HgAu2GeTe4 (I-42m) | HISS | calculated band-gap energy 0.00 eV
AlPt5Hf (P4/mmm) | HSE12s | calculated band-gap energy 0.00 eV
InTlFr2I6 (Fm-3m), same cell size and shape as Fr2TlInBr6 | r²SCAN+SOC | calculated band-gap energy 0.31 eV
CsNaCdTe2 (I-4m2) | PBEsol+D3 | calculated band-gap energy 1.18 eV
HfO2 (Pca21), +1% uniaxial strain along [100] | optPBE-vdW | calculated band-gap energy 4.38 eV [experiment: unstrained HfO2 (phase not stated): band gap = 5.8 eV]
PbHf3O8 (Immm), -3% biaxial strain parallel to (001) | PBEsol | calculated band-gap energy 1.88 eV
Co2TaB2 (I4/mmm), -0.75% biaxial strain parallel to (110) | HSE03 | calculated band-gap energy 0.00 eV
AgGe2P3 (Cm) | HSE06 (remark: doubtful) | calculated band-gap energy 0.29 eV
BiYO2F2 (P-4m2) | DD-r²SCANH | calculated band-gap energy 4.01 eV
TiPtSe4 (P-3m1) | HSE06+D3(BJ) | calculated band-gap energy 0.00 eV
Na2ThBr6 (P-31m) | LDA | calculated band-gap energy 3.92 eV
GdGa3O6 (R3), -2.4% uniaxial strain along [0001] | RS-DDH | calculated band-gap energy 4.96 eV
PbK2SeSO8 (R3m) | RS-DDH | calculated band-gap energy 7.11 eV
titanium dioxide (TiO2) (Ibam) | DD-r²SCANH | calculated band-gap energy 6.74 eV [experiment: TiO2 (phase not stated): band gap = 3.2 eV]
Rb2PoI6 (I4/m) | LDA | calculated band-gap energy 1.54 eV
Sn4PbSeTe4 (R3m) | HSE06 | calculated band-gap energy 0.50 eV
SnRh2Y (I4/mmm) | HSE06 | calculated band-gap energy 0.00 eV
Mg2SrP2 (I4/mmm) | PBEsol | calculated band-gap energy 0.44 eV
In5P3AsSb (Cm) | HSE06 | calculated band-gap energy 0.59 eV
CuLiC2 (P4/mmm) | vdW-DF3-opt2 | calculated band-gap energy 0.00 eV
ordered Sc0.25Al0.75N (Pm) | RS-DDH | calculated band-gap energy 5.33 eV
CdAlAsS (R3m), on the lattice of CdAlSbS | LDA | calculated band-gap energy 0.69 eV
InBiS3 (P21/m), +1.6% biaxial strain parallel to (010) | optB88-vdW | calculated band-gap energy 1.35 eV [experiment: InBiS3 (Pnma): band gap = 1.3 eV (film, 500 nm, optical absorption)]
Ba3Ga2WO9 (P-3m1), on the lattice of Ba3In2WO9 | HSE06 | calculated band-gap energy 3.64 eV